| Compound | Symmetry | System | Theory | Remark | Result | measured |
|---|---|---|---|---|---|---|
| trigonal Si$_4$Ge$_2$CSn | P3m1 | ordered, space group P3m1, 27% unlike pairs | PET-MAD-S 1.6 (machine-learned potential) | - | relative energy vs. the P3m1 ordering with 31% heteroatomic pairs -105.6 meV per atom | - |
| orthorhombic RhCuAl$_4$ | Cmmm | 10 GPa | DFT (PBE) | - | density of states N(E) averaged over approximately E$_F$ ± 0.2 eV 0.390 states/eV per atom | - |
| NbWTe4 | - | sheet, +2% uniaxial strain along a shortest lattice vector | revPBE | doubtful: the average over energy may be far from the value at the Fermi level itself, and can even change the other way | density of states N(E) averaged over approximately E$_F$ ± 0.2 eV 0.651 states/eV per atom | - |
| ZrWS2 | Pmm2 | - | RPBE | doubtful: it includes the strain energy of another functional's geometry | ΔE$_f$ -0.60 eV/atom | - |
| cubic LiRuGa$_2$ | Fm$\bar{3}$m | - | MS2 | - | density of states N(E) averaged over approximately E$_F$ ± 0.2 eV 0.406 states/eV per atom; average Fermi velocity 7.160 10⁵ m/s | - |
| cubic Ba$_2$ZrOsO$_6$ | Fm$\bar{3}$m | 1.5 GPa | DFT (PBEsol) | - | magnetic moment 0.20 Bohr magnetons per atom | - |
| tetragonal TlNaI$_2$ | P4/mmm | - | DFT (LDA) | - | atomic volume 32.2 Å^3/atom | - |
| monoclinic ZrTi$_3$Si$_4$ | Pm | - | PET-MAD-S 1.6 (machine-learned potential) | without LO-TO splitting | highest phonon wavenumber at q = 0 (without LO–TO splitting) 436 cm^-1 | - |
| elemental gallium-II | I$\bar{4}$3d | uniaxial [111] strain of -1.6% | DFT (r2SCAN) | - | density of states N(E) averaged over approximately E$_F$ ± 0.2 eV 0.369 states/eV per atom; E(ε) − E(0) -0.157 meV per atom; axial stress under uniaxial loading (tensile positive) -0.320 GPa | - |
| monoclinic Mn$_2$Cd$_3$Ga$_7$ | C2/m | - | DFT (PBE) | - | ΔE$_f$ -0.02 eV/atom | - |
| GeBi$_2$Te$_4$ | - | two-dimensional (2D) nanosheet | HSE06@PBE | - | conduction band minimum below the vacuum level 4.06 eV | - |
| rhombohedral RhPt | R$\bar{3}$m | [0001], [11$\bar{2}$0] shear strain component = +2.25% | DFT (PBEsol) | - | density of states N(E) averaged over approximately E$_F$ ± 0.2 eV 1.685 states/eV per atom; average Fermi velocity 4.333 10⁵ m/s; E(ε) − E(0) 2.735 meV per atom; shear stress 2.723 GPa | - |
| tetragonal HfZrSi$_2$O$_8$ | I$\bar{4}$m2 | 20 GPa | DFT (PBEsol) | - | calculated band gap 5.16 eV | - |
| TaWMo2P4 | P-6m2 | - | DFT (PBE) | - | density of states N(E) averaged over approximately E$_F$ ± 0.2 eV 0.817 states/eV per atom | - |
| Ge$_2$Bi$_3$SbTe$_8$ | - | two-dimensional (2D) nanosheet, biaxial strain ε$_∥$ = -1.5% | DFT (r2SCAN) | - | VBM depth below vacuum 5.08 eV | - |
| Pd3Fe | Pm-3m | on the lattice of Co3Fe | DFT (PBE) | - | Debye temperature from elastic constants 520.3 K | - |
| cubic copper tantalum selenide | P$\bar{4}$3m | - | hybrid DFT (HSE06) | - | calculated band gap 2.51 eV | band gap = 2.43 eV (powder, optical absorption) |
| trigonal NbMo$_3$C$_2$N$_2$ | P3m1 | uniaxial [11$\bar{2}$0] strain of +1.6% | MACE-MPA-0 (machine-learned potential) | - | E(ε) − E(0) 3.392 meV per atom; axial stress under uniaxial loading (tensile positive) 6.423 GPa | - |
| rhombohedral MgCdGeSiO$_6$ | R3 | (0001) in-plane biaxial strain of -1.5% | mBJ | doubtful | hole effective mass (harmonic mean over directions) 2.093 m₀ | - |
| monoclinic MgZn$_7$Te$_8$ | Pm | uniaxial [100] strain of +1.6% | DFT (PBEsol) | - | atomic volume 28.8 Å^3/atom | - |
| orthorhombic Ba$_2$FeVO$_6$ | Pmm2 | uniaxial [100] strain of -1.6% | MACE-MPA-0 (machine-learned potential) | doubtful: it relaxed to a cell whose proportions differ from the given one's by over 8% | atomic volume 13.6 Å^3/atom | - |
| cubic aluminium nitride | F$\bar{4}$3m | - | DFT (r2SCAN) | - | atomic volume 10.4 Å^3/atom | AlN (P63mc): volume = 10.43 Å³/atom (diffraction) |
| rhombohedral YSc$_2$GaN$_4$ | R$\bar{3}$m | ordered, space group R$\bar{3}$m, 40% unlike pairs | DFT (PBE) | - | atomic volume 11.9 Å^3/atom | - |
| Sc3Al2N5 | I4/mmm | - | DFT (PBEsol) | - | ΔE$_f$ -1.67 eV/atom | - |
| rhombohedral AlSc$_4$N$_5$ | R$\bar{3}$m | (0001) in-plane biaxial strain of +2% | DFT (r2SCAN) | - | calculated minimum direct band gap 1.768 eV | - |
| tetragonal TiCoGa$_5$ | P4/mmm | - | DFT (PBE) | - | density 6.986 g/cm3; mean nearest-neighbor separation 2.538 angstrom; unit-cell parameter a 4.080 angstrom; c lattice constant 6.502 angstrom; mean distance d$_{avg}$ of the 12 nearest atoms from the Ti site 2.834 angstrom | - |
| trigonal Cd$_2$Hg$_2$S$_3$Te | P3m1 | - | DFT (PBEsol) | - | atomic volume 27.2 Å^3/atom | - |
| hexagonal Hf$_2$Ti$_2$AlN$_3$ | P6$_3$/mmc | (0001) in-plane biaxial strain of -2% | DFT (r2SCAN) | doubtful | E(ε) − E(0) 13.64 meV per atom | - |
| L10 NiFe | - | uniaxial [001] strain of +0.75% | revPBE | - | magnetic moment 1.64 Bohr magnetons per atom | unstrained Fe0.5Ni0.5 (alloy, Fm-3m): saturation moment per atom = 1.69 μB (experimental value quoted from Swartzendruber et al.) |
| copper | - | - | GFN1-xTB (tight binding) | - | atomic volume 14.0 Å^3/atom | volume = 11.81 Å³/atom (diffraction) |
| orthorhombic Y$_2$Se$_2$HI | Pmm2 | - | PBE+D3(BJ) | - | atomic volume 23.3 Å^3/atom | - |
| double perovskite MgPb$_2$TeO$_6$ | Fm$\bar{3}$m | (001) in-plane biaxial strain of +1.5% | DFT (r2SCAN) | - | conduction-band effective mass 0.49 m₀ | - |